First-principles data

Calculations on a neutral missing Zr atom (VZr) (6-fold site) in zirconium hafnium nitride Zr3Hf3N8 (space group No. 44) (28-atom cell, from the pure elements) with MACE-MPA-0+D3(BJ) (machine-learned potential) yield a defect formation energy of 9.68 eV. Calculations on the hafnium zirconium titanium silicide HfZr2TiSi4 (space group No. 6) with rVV10 yield a density of states N(E) averaged over approximately E_F ± 0.4 eV of 0.343 states/eV per atom. With GGA-PBEsol, we obtain for Sc3AlN4 (space group Cmmm) a cell parameter a of 6.176 Å, a lattice parameter b of 8.804 Å and a c-axis lattice parameter of 3.099 Å. Calculations on Sb2Se2SnTe2 (space group No. 160) with PBE+D3(BJ) yield a volume of 28.9 Å3/atom. With GGA-PBE, we obtain for neutral antisite Cu on the Lu sublattice (CuLu) in cubic Cu5Lu (24-atom cell) a mean radial shift ⟨Δr⟩ of the defect's first neighbours (negative if inward) of -0.077 Å and a largest atomic shift in the host crystal of 0.122 Å. With GGA-PBE, we obtain for BaFeNiAl9 intermetallic (space group No. 187) (remark: doubtful: it includes the strain energy of another functional's geometry) an enthalpy of formation of -0.37 eV/atom. With GFN1-xTB (tight binding), we obtain for a neutral missing Ge atom (VGe) (site 4 of 4) in Ge4Si (space group No. 2) (30-atom cell) a computed energy separation between the highest filled and lowest empty states of 0.000 eV. Calculations on a sheet of PtS2 (space group P-3m1) (1 layer) with MS2 yield a m_h* (harmonic average over directions) of 1.712 m₀. With GGA-PBE, we obtain for monoclinic BaBiO3 (space group C2/m) an enthalpy of formation of -1.81 eV/atom. With PET-OMat-S (machine-learned potential), we obtain for a neutral missing Sc atom (VSc) in CuOScTe (space group No. 25) (32-atom cell, from the pure elements) a defect formation energy of 5.17 eV. Calculations on DyCoSi (space group Pnma) with GGA-PBE yield a volume of 16.4 Å3/atom. In experiments on DyCoSi (Pnma), the volume is 16.86 Å³/atom (diffraction). Calculations on the (110) surface of α-Sn (space group Fd-3m) (9.4 Å film, hydrogen-capped) with rVV10 yield an ionization potential of 4.70 eV. With GGA-PBEsol, we obtain for a (001)-oriented film of WMo2 intermetallic (about 13 Å thick ({110} on the underlying cubic axes), with Ru for the outermost Mo) a density of states N(E) averaged over approximately E_F ± 0.2 eV of 1.156 states/eV per atom. With GGA-PBEsol, we obtain for a (110)-oriented surface of L10 FeNi (space group No. 123) (5.2 Å film) an average nearest-neighbor distance ⟨d_NN⟩ of 2.440 Å, a film thickness t from the outermost nuclear positions of 3.457 Å and a minimum distance between any two atoms of 2.428 Å. With SevenNet-0 (machine-learned potential), we obtain for GeNi8Si6Ti (space group No. 146) an enthalpy of formation of -0.50 eV/atom. With HSEsol, we obtain for a (11-20)-oriented surface of CdHgSSe (space group No. 156) (4.3 Å film) an ionization potential of 6.44 eV. Calculations on the (100) surface of TiTaO4 (space group I-4m2) (7.9 Å film) with GGA-PBEsol (remark: doubtful: it includes the strain energy of another functional's geometry) yield a surface energy γ of 0.82 J/m2. Calculations on AuIn2Sn2 (space group Fmm2) with GGA-PBEsol (remark: without LO-TO splitting) yield a highest optical phonon frequency at Γ of 118 cm-1. Calculations on a (10-10)-oriented surface of RhCo2 intermetallic (space group No. 164) (11.3 Å film) with DFT-LDA yield a density of states N(E) averaged over approximately E_F ± 0.2 eV of 1.489 states/eV per atom, a degree of spin polarisation around E_F of -36.78 % and a largest atomic spin magnetic moment of 1.864 Bohr magnetons. Calculations on a freestanding sheet of 2H-tantalum disulfide (3 layers) with GGA-PBE yield a work function of 5.99 eV. In the lab, TaS2 (P63/mmc) shows a work function of 5.6 eV. Calculations on the (11-20) surface of LaYO3 (space group P3m1) (7.6 Å film) with DFT-LDA (remark: doubtful: it includes the strain energy of another functional's geometry) yield a surface energy γ of 1.31 J/m2. With MACE-MPA-0 (machine-learned potential), we obtain for Al2AsGa2P3 (space group No. 8) a volume of 21.5 Å3/atom. Calculations on Ga replacing Cu (GaCu) in cupric oxide (CuO) (space group No. 186) (25% Ga) with DFT-LDA yield a cell parameter a of 3.138 Å, a c-axis lattice parameter of 5.270 Å, an average distance from the dopant site to its 4 nearest neighbors of 1.885 Å and a change in cell volume per atom of 5.928 %. With r²SCAN, we obtain for a (11-20)-oriented surface of HgMg3S2Se2 (space group No. 156) (8.3 Å film) an electron affinity χ of 3.83 eV. With r²SCAN, we obtain for a (001)-oriented surface of iron monoboride (FeB) (space group No. 63) (4.4 Å film) (remark: doubtful: it includes the strain energy of another functional's geometry) a surface energy γ of 3.09 J/m2. Calculations on a (100)-oriented surface of sodium copper selenide NaCuSe (space group No. 129) (8.1 Å film) with GGA-PBEsol yield a surface energy γ of 0.44 J/m2. Calculations on a freestanding sheet of bismuth bromide (BiBr3) (space group No. 162) (2 layers) with rSCAN yield a CBM effective mass of 0.49 m₀. With GGA-PBEsol, we obtain for a (100)-oriented surface of manganese iron boride MnFeB2 (space group No. 31) (8.9 Å film) a surface energy γ of 3.53 J/m2. With GGA-PBE, we obtain for a (001)-oriented surface of orthorhombic cobalt ditelluride (9.8 Å film) an average nearest-neighbor distance ⟨d_NN⟩ of 2.478 Å, a film thickness t from the outermost nuclear positions of 7.841 Å and a minimum distance between any two atoms of 2.391 Å. With MACE-MPA-0 (machine-learned potential), we obtain for a (11-20)-oriented surface of EuGe2-type calcium disilicide (3.9 Å film) a surface energy γ of 0.77 J/m2. Calculations on LaPt2Si2 (space group I4/mmm) with optB86b-vdW yield a density of states N(E) averaged over approximately E_F ± 0.4 eV of 0.601 states/eV per atom. Calculations on a (001)-oriented surface of SrPtIn2 intermetallic (space group No. 63) (3.9 Å film) with GGA-PBEsol (remark: doubtful) yield a density of states N(E) averaged over approximately E_F ± 0.2 eV of 1.122 states/eV per atom.